DFT results

* WMo2 (P-3m1), +3% uniaxial strain along [0001]: EAM (force field) mean atomic volume 16 Å³/atom
* MoRu3Si3Ti2 (Amm2): BLYP mean atomic volume 15 Å³/atom
* Cd6Se7Sn2Te (Pm): DFT-PBEsol mean atomic volume 24 Å³/atom
* AuClSbSc (R3m), under 1.5 GPa: DFT-PBE mean atomic volume 26 Å³/atom
* Ge2IrPt (Pmc21), biaxially strained by +1.6% in the (001) plane: PET-OMat-S (machine-learned potential) mean atomic volume 17 Å³/atom
* beta-plumbic oxide (P42/mnm): WC mean atomic volume 15 Å³/atom; vs experiment: volume 13.88 Å³/atom (diffraction)
* zinc manganese oxide (Imma), biaxially strained by +0.5% in the (001) plane: PET-OMat-S (machine-learned potential) mean atomic volume 11 Å³/atom; vs experiment: unstrained ZnMn2O4 (I41/amd): volume 10.80 Å³/atom (diffraction)
* Ag2Cu3NiSn2 (Amm2), biaxially strained by -2% in the (001) plane: CHGNet 0.3.0 (machine-learned potential) mean atomic volume 16 Å³/atom
* ReTe2 (P63/mmc): rev-vdW-DF2 mean atomic volume 26 Å³/atom
* In2O8TaV (Amm2), -2.4% axial strain in the [010] direction: MACE-MPA-0 (machine-learned potential) mean atomic volume 15 Å³/atom
* barium metaantimonate (P-31m), biaxially strained by +2.4% in the (0001) plane: PW91 mean atomic volume 17 Å³/atom; vs experiment: unstrained BaSb2O6 (P-31m): volume 15.59 Å³/atom (294 K, diffraction)
* LaSi2TaO8 (I-4m2): DFT-PBE mean atomic volume 12 Å³/atom
* Re3Rh5 (Pmm2): DFT-PBEsol mean atomic volume 14 Å³/atom
* Cd4Hg2STe5 (P3m1), -2% axial strain in the [0001] direction: MACE-MPA-0 (machine-learned potential) mean atomic volume 35 Å³/atom
* Bi2CuTiV4 (I4/mcm): DFT-PBE mean atomic volume 17 Å³/atom
* Cd3Se2Te2Zn (Amm2), -1.2% axial strain in the [001] direction: DFT-r2SCAN mean atomic volume 30 Å³/atom
* MoS2Se2W (P-6m2), biaxially strained by +2.4% in the (0001) plane: GFN1-xTB (tight binding) (remark: doubtful: it relaxed to a cell whose proportions differ from the given one's by over 8%) mean atomic volume 19 Å³/atom
* IIn2P (P3m1), under 6 GPa: DFT (LDA) mean atomic volume 24 Å³/atom
* Ge7Sn (P-43m): DFT-PBEsol mean atomic volume 24 Å³/atom
* KNbO6Sb2 (P4mm): SevenNet-0+D3(BJ) (machine-learned potential) mean atomic volume 16 Å³/atom
* wurtzite AlAs (P63mc): MACE-MPA-0 (machine-learned potential) mean atomic volume 24 Å³/atom; vs experiment: AlAs (F-43m): volume 22.67 Å³/atom (diffraction)
* GePb2Se3 (P-3m1): DFT (LDA) mean atomic volume 25 Å³/atom
* Ba3SrBi2 (Immm), -1.5% biaxial strain in the (010) plane: DFT-PBE mean atomic volume 44 Å³/atom
* AuCuSn2 (P-3m1), -3.6% axial strain in the [0001] direction: DFT-PBE mean atomic volume 21 Å³/atom
* F4FeMn (Cmmm): DFT-PBEsol mean atomic volume 12 Å³/atom
* RuIrSi4 (R-3m): MACE-MPA-0 (machine-learned potential) (remark: doubtful: it relaxed to a cell whose proportions differ from the given one's by over 8%) mean atomic volume 16 Å³/atom
* In2GaAsSb2 (P3m1): optB88-vdW mean atomic volume 33 Å³/atom
* BaPPt (P213), +3% axial strain in the [111] direction: PET-OMAD-S (machine-learned potential) mean atomic volume 23 Å³/atom
* MoNTi (I-4m2), +2% axial strain in the [001] direction: DFT-PBEsol mean atomic volume 12 Å³/atom
* F6LiMnZn (P321): PBE+U mean atomic volume 12 Å³/atom
* C6NbTa5 (P-3m1): DFT-r2SCAN mean atomic volume 11 Å³/atom
* InGe2TaTe8 (Cm): PBE+D3(BJ) mean atomic volume 28 Å³/atom